Simulation summary

r2SCAN gives GeBi2Se2Te2 (R3m) (remark: doubtful: it includes the strain energy of another functional's geometry) a formation enthalpy of -0.3 eV/atom.
PBE gives Sn3Se2Te (P-3m1) (+0.75% biaxial strain in the (0001) plane) an elastic strain energy of 0.699 meV/atom and a direction-averaged in-plane stress σip (positive for tension) of 0.516 GPa.
PBE+D2 predicts that Ti2O3 (R-3c) (on the lattice of V2O3) has a density of states N(E) averaged over approximately EF ± 0.2 eV of 0.510 states/eV per atom.
rev-vdW-DF2 predicts that TiZrHf2Se8 (P-3m1) has a theoretical bandgap energy of 0.0 eV.
HSE06 gives Be3CdS2Se2 (P3m1) (at 8 GPa) a theoretical bandgap energy of 1.8 eV.
HSE06 gives TiSi2O6 (C2) (-1% biaxial strain in the (100) plane) a theoretical minimum direct band gap of 6.090 eV.
PBEsol gives ZrHf5N6 (P2/m) (+1% uniaxial strain along [010]) a volume of 11 Å³/atom.
PBEsol predicts that a two-dimensional crystal of CaH2O2 (remark: without LO-TO splitting) has a highest Γ-point phonon frequency of 3800 cm⁻¹.
PET-OMAD-S (machine-learned potential) predicts that Sn2Au7Rb4 (R-3m) has a volume of 30 Å³/atom. Experiment gives Sn2Au7Rb4 (R-3m) a volume of 29.88 Å³/atom (diffraction).
PET-OMAD-S (machine-learned potential) predicts that wurtzite AlSb has a volume of 29 Å³/atom. When AlSb (F-43m) is measured, the volume is 28.86 Å³/atom (diffraction).
PBEsol gives NiFe2Mn (C2/m) (remark: doubtful) a length of lattice vector a of 8.159 angstrom, a b-axis length of 2.429 angstrom, a lattice parameter c of 4.245 angstrom, a crystal density of 9.025 g/cm^3, a mean nearest-neighbor separation of 2.428 angstrom and a conventional unit cell angle β of 99.75 °.
PET-MAD-S 1.6 (machine-learned potential) predicts that SiGe (Pmma) (+2.4% biaxial strain in the (100) plane) has a softest optical mode frequency at q = 0 (negative if unstable) of 115.5 cm⁻¹.
PBE+U gives Ni3Fe2Li5O10 (P-1) a largest local magnetic moment (spin contribution) of 3.810 Bohr magnetons.
PET-MAD-S 1.6 (machine-learned potential) gives WCaBa2Se6 (I4/m) an incompressibility of 51 GPa.
GLLB-SC predicts that Cd3ZnTe4 (Pm) has a hole conductivity effective mass (directional harmonic mean) of 0.262 mₑ.
r2SCAN gives a two-dimensional crystal of AlI3 (+2% biaxial strain in its plane) a mean nearest-neighbor separation of 2.781 angstrom, a height difference Δz between the highest and lowest atoms of 3.163 angstrom, a minimum distance from I to its nearest neighbors of 2.781 angstrom and a distance from I to its farthest first-shell neighbor of 2.781 angstrom.
HSE06@PBE gives Ge3Si3N8 (Pm) (-1% uniaxial strain along [001]) a theoretical bandgap energy of 4.7 eV.
PBE predicts that GaSb (on the lattice of AlSb) has a mean nearest-neighbor separation of 2.699 angstrom and a ⟨d⟩ from the Ga site to its 4 NNs of 2.699 angstrom.
SevenNet-0 (machine-learned potential) predicts that Ti2GaLiO6 (P4/mmm) (remark: without LO-TO splitting) has a highest Γ-point phonon frequency of 783 cm⁻¹.
PW91 gives rock-salt ZrN (Fm-3m) a volume of 12 Å³/atom. As measured, it has a volume of 11.99 Å³/atom (diffraction).
PBEsol gives PbNaLi2 (Fm-3m) (remark: without LO-TO splitting) a highest Γ-point phonon frequency of 277 cm⁻¹.
PET-MAD-S 1.6 (machine-learned potential) predicts that S (P3121) has a shear modulus (VRH average) of 4.88 GPa, a polycrystalline Young's modulus (Hill) of 12.67 GPa, a stiffness matrix element C11 of 7.22 GPa, a stiffness matrix element C12 of 3.44 GPa, a stiffness matrix element C13 of 5.73 GPa and a stiffness matrix element C33 of 95.03 GPa. As measured, S (Fddd) has a Young's modulus of 19.4 GPa. As measured, S (orthorhombic, Fddd) has a shear modulus of 5.3 GPa (single crystal, 298 K, isotropic average).
PBEsol predicts that vacancy-ordered double perovskite Rb2SnCl6 (Fm-3m) has a crystal density of 3.269 g/cm^3, a mean nearest-neighbor separation of 2.691 angstrom, a length of lattice vector a of 10.07 angstrom and a ⟨d⟩ from the Rb site to its 12 NNs of 3.561 angstrom. Experiment gives Rb2SnCl6 (Fm-3m) a = 10.14 Å (powder X-ray diffraction).
PET-OMat-S (machine-learned potential) predicts that Al3AsBi2 (P3m1) has a formation enthalpy of 0.0 eV/atom.